How well do first-principles methods describe rock-salt LaO?

Lattice constant a. Measurements give 5.144 Å (powder) and 5.145 Å (polycrystal, 295 K, synchrotron powder XRD). Calculations give 5.159 Å with GGA-PBE, 5.149 Å with r²SCAN and 5.099 Å with GGA-PBEsol.

Band gap. In the lab it is 0 eV (NaCl type, metallic, no gap). Calculations give 0.00 eV with PW91, 0.00 eV with rVV10, 0.00 eV with r2SCAN+D3(BJ), 0.00 eV with GGA-PBE, 0.00 eV with r2SCAN+rVV10, 0.00 eV with HISS+SOC, 0.00 eV with SCAN, 0.00 eV with TM, 0.00 eV with r²SCAN, 0.00 eV with rSCAN, 0.00 eV with AM05 and 0.00 eV with LAK.

Debye temperature. Experiment gives 305 K (polycrystal, calorimetric, normal-state heat capacity). Calculations give 371.3 K with PET-MAD-S 1.6 (machine-learned potential), 381 K with r²SCAN, 389.9 K with AM05, 392.1 K with GGA-PBEsol and 384 K with PW91.

Electron-phonon coupling. In the lab it is 0.68 (polycrystal, by McMillan's formula, McMillan equation). Calculations give 0.565 with GGA-PBEsol, 1.12 with linear response in r2SCAN and 0.56 with linear response in PBEsol.

Resistivity at 300 K. Experiment gives 270 μΩ cm (NaCl type, 300 K). Calculations give 32.19 μΩ cm with phonons alone in r2SCAN, at 300 K and 15.34 μΩ cm with GGA-PBEsol.